Simulation summary

Experiment gives ScSi (Cmcm) a = 3.988, b = 9.882, c = 3.659 Å (powder, experimental cell quoted from ICSD 42946, on the paper's own axes). According to r2SCAN, CrB-type scandium monosilicide (Cmcm) (lattice parameters ordered b > a > c) has a cell parameter a of 3.992 Å, a b of 9.891 Å and a lattice parameter c of 3.663 Å.

According to r2SCAN+rVV10, rock salt AlN with Zn on 12.5% of the cation sites and Zr on 12.5% of the cation sites (stress-free, one quasi-random Al36Zn6Zr6N48 cell) (remark: not checked against measurements) has an a-axis lattice constant of 4.170 Å.

At the r2SCAN level, sphalerite-structure GaN:(Ca,Si) with 25 at.% Ca and 25 at.% Si relative to all cations (zero external stress, random alloy modelled by one Ga24Ca12Si12N48 SQS) (remark: not checked against measurements) shows an a-axis lattice constant of 4.598 Å.

At the PBEsol level, B-substituted AlN in the zinc blende structure, with a B cation site fraction of 12.5% (zero external stress, random alloy modelled by one Al42B6N48 SQS) (remark: not checked against measurements) shows an a-axis lattice constant of 4.285 Å.

At the r2SCAN+rVV10 level, La-substituted Al0.67Sc0.33N in the zinc blende structure, with a La cation site fraction of 4.17% (zero external stress, random alloy modelled by one Al30Sc16La2N48 SQS) (remark: not checked against measurements) shows an a-axis lattice constant of 4.579 Å.

At the r2SCAN level, layered hexagonal phase of AlN with a neodymium cation fraction of 33.3%, constrained to stay flat (zero external stress, random alloy modelled by one Al32Nd16N48 SQS) (remark: not checked against measurements) shows an a-axis lattice constant of 3.554 Å and a lattice constant c of 4.920 Å.

According to r2SCAN, MoSi2-type Au2Al (I4/mmm) (remark: the lattice has imaginary phonons at 295 K in one or more functionals) has a cell parameter a of 3.340 Å and a lattice parameter c of 8.814 Å.

According to LDA, wz-GaN:Zn,W with 25% Zn and 8.33% W as percentages of all cation sites (zero external stress, random alloy modelled by one Ga32Zn12W4N48 SQS) (remark: not checked against measurements) has an a-axis lattice constant of 3.191 Å and a lattice constant c of 5.183 Å.

According to r2SCAN, layered hexagonal (held flat) GaN with Zn on 8.33% of the cation sites and Ti on 8.33% of the cation sites (stress-free, one quasi-random Ga40Zn4Ti4N48 cell) (remark: not checked against measurements) has an a-axis lattice constant of 3.321 Å and a lattice constant c of 4.706 Å.

Experiment gives TaNiB2 (Pnma) a = 6.041, b = 3.104, c = 8.171 Å (diffraction, on the paper's own axes). According to r2SCAN, TaNiB2 (Pnma) (lattice parameters b < a < c) has a cell parameter a of 5.992 Å, a b of 3.108 Å and a lattice parameter c of 8.132 Å.

At the r2SCAN level, rock salt AlN with Yb on 8.33% of the cation sites (stress-free, one quasi-random Al44Yb4N48 cell) (remark: not checked against measurements) shows an a-axis lattice constant of 4.124 Å.

According to r2SCAN+rVV10, Lu-doped anatase TiO2 with 2 Lu substituting for Ti and 1 oxygen vacancy per 12 formula units (most stable arrangement identified, P1 cell fully relaxed at 0 GPa, ideal anatase axis convention with a ≤ b) (remark: not checked against measurements) has an a-axis lattice constant of 3.783 Å, a b of 3.857 Å, a lattice parameter c of 9.937 Å, a V per formula unit of 36.25 Å3 and a max(abs(α − 90°), abs(β − 90°), abs(γ − 90°)) of 0.4 degrees.